First-principles data

HSEsol gives a (101)-oriented surface of indium monotelluride (InTe) [I4/mcm, #140] (5.4 Å film) an IP of 5.02 eV. PBEsol+D3 gives an isolated sheet of β-gallium(II) sulfide [P63/mmc, #194] (1 layer) an IP of 6.28 eV. When GaS (P63/mmc) is measured, the ionisation energy is 6.5 eV. DFT-HSE06 gives the (100) surface of Mg5S4Te [I-4m2] (4.1 Å film) an IP of 4.95 eV. HSEsol predicts that an isolated sheet of ordered Sb2Se2.5S0.5 has an IP of 6.11 eV. DFT (LDA) gives ordered CsCl0.5I0.5(10-10) surface [R-3m, #166] (10.1 Å film) an IP of 5.01 eV. DFT (LDA) gives a sheet of HfSSe [P21/m] (2 layers) an IP of 6.01 eV. r2SCAN+D3(BJ) predicts that high-pressure rhombohedral KO3Cl(11-20) surface (11.4 Å film) has an IP of 6.73 eV. DFT-r2SCAN predicts that tetragonal zirconia(100) surface (9.1 Å film) has an IP of 5.30 eV. WC predicts that the (010) surface of TiSiO4 [Pmc21] (15.3 Å film) has an IP of 6.51 eV. r2SCAN+D3(BJ) predicts that an isolated sheet of magnesium bromide (MgBr2) has an IP of 7.72 eV. DFT (LDA) predicts that the (110) surface of Sc2InN3 [I4/mmm] (9.2 Å film) has an IP of 4.28 eV. PBE+D3(BJ) gives a sheet of 3R-WS2 [R3m] (2 layers) (remark: doubtful) an IP of 5.28 eV. When WS2 (R3m) is measured, the ionisation energy is 5.74 eV (film, 1 layer).